| Crystal | Symmetry | experiment | Functional | Result |
|---|---|---|---|---|
| Pt5NiV4 | P4/mmm, tetragonal | - | r²SCAN | formation enthalpy -0.54 eV/atom |
| Li4Cd | C2/m | - | r²SCAN | plasma energy 6.33 eV; rms band velocity at the Fermi level 8.59 ×10⁵ m/s; bulk resistivity × electron mean free path 10.9 ×10⁻¹⁶ Ω m²; minimum plasma frequency 6.26 eV; maximum plasma energy ħω_p 6.46 eV; product of bulk resistivity and mean free path (ρ0λ) along the optimal axis 10.4 ×10⁻¹⁶ Ω m² |
| AlIrRuSc | F-43m, cubic | - | r²SCAN | average partial charge on scandium by Bader partitioning 1.57 e; average partial charge on ruthenium by Bader partitioning -1.29 e; average partial charge on iridium by Bader partitioning -2.20 e; average partial charge on aluminum by Bader partitioning 1.93 e |
| CaGeO3 | R-3 | CaGeO3 (Pnma): volume 10.32 Å³/atom (diffraction) | r²SCAN | volume per atom 11.6 Å^3/atom |
| Sn2Al3AgSc3 | P-62m, hexagonal | - | r²SCAN | mean Bader atomic volume of scandium 12.7 Å^3; mean Bader atomic volume of silver 29.1 Å^3; mean Bader atomic volume of aluminum 14.4 Å^3; mean Bader atomic volume of tin 35.4 Å^3 |
| Ru2TaHf | Fm-3m, cubic | - | r²SCAN | absorptive part of the interband relative permittivity at 0.5 eV 71; absorptive part of the interband relative permittivity at 0.75 eV 31; absorptive part of the interband relative permittivity at 1 eV 16; absorptive part of the interband relative permittivity at 1.25 eV 15; absorptive part of the interband relative permittivity at 1.5 eV 14; absorptive part of the interband relative permittivity at 2 eV 15 |
| Ni4Y3P4 | Immm, orthorhombic | - | r²SCAN | volume per atom 15.4 Å^3/atom |
| PdNi6Cr2 | C2/m, monoclinic | - | r²SCAN | distance between nearest nickel atoms 2.43 Å; Cr–Ni nearest-neighbor distance 2.46 Å; Ni–Pd nearest-neighbor distance 2.55 Å |